1. Y2IrSi2 (#127): r²SCAN average volume per atom 18.9 Å³/atom
2. Sc3Hf5P8 (#166): r²SCAN average volume per atom 18.1 Å³/atom
3. Ag3Zn5 (#65): r²SCAN average volume per atom 15.2 Å³/atom
4. YPd4CuIn2 (#166): r²SCAN average volume per atom 17.4 Å³/atom
5. Pd4Cu3In (P4/mmm): r²SCAN average volume per atom 14.2 Å³/atom
6. Sn6SbTe3S2 (#12): r²SCAN+rVV10 average volume per atom 28.4 Å³/atom
7. Ag2CrH2F8 (C2/m): r²SCAN+U average volume per atom 11.5 Å³/atom
8. NdNpO2I2 (#99): r²SCAN+rVV10 average volume per atom 25.1 Å³/atom
9. LaNi4Bi12 (#204): r²SCAN+rVV10 average volume per atom 26.2 Å³/atom
10. C20H20Br4I2N4 (#2): r²SCAN+rVV10 average volume per atom 11.8 Å³/atom
11. KAg2CuSe2 (#12): r²SCAN average volume per atom 22.7 Å³/atom
12. K3Ag3HgBr8 (#166): r²SCAN+rVV10 average volume per atom 29.9 Å³/atom
13. CaMgAg4Al2 (R-3m): r²SCAN average volume per atom 19.0 Å³/atom
14. Ni5Zn2Sn (#139): r²SCAN average volume per atom 12.1 Å³/atom
15. YMn2AlO2(BO3)2 (#7): r²SCAN+U average volume per atom 10.8 Å³/atom
16. YSe2Cl2 (#12): r²SCAN+rVV10 average volume per atom 29.8 Å³/atom
17. C22H24O2 (#2): r²SCAN+rVV10 average volume per atom 8.5 Å³/atom [measured: volume = 9.09 Å³/atom (200 K, diffraction)]
18. NaLiSeO4 (#82): r²SCAN average volume per atom 14.7 Å³/atom
19. FeSi (P21/c): r²SCAN average volume per atom 10.9 Å³/atom
20. Ho2(CO3)(OH)4 (P21/c): r²SCAN+rVV10 average volume per atom 9.9 Å³/atom
21. Na3Fe2Br8 (C2/m): r²SCAN+U+rVV10 average volume per atom 29.1 Å³/atom
22. La2AuAl7 (#99): r²SCAN average volume per atom 21.0 Å³/atom
23. Ca3Ag4Si4 (#71): r²SCAN average volume per atom 20.9 Å³/atom
24. Ta4Ir5Sb5 (I-4): r²SCAN average volume per atom 21.0 Å³/atom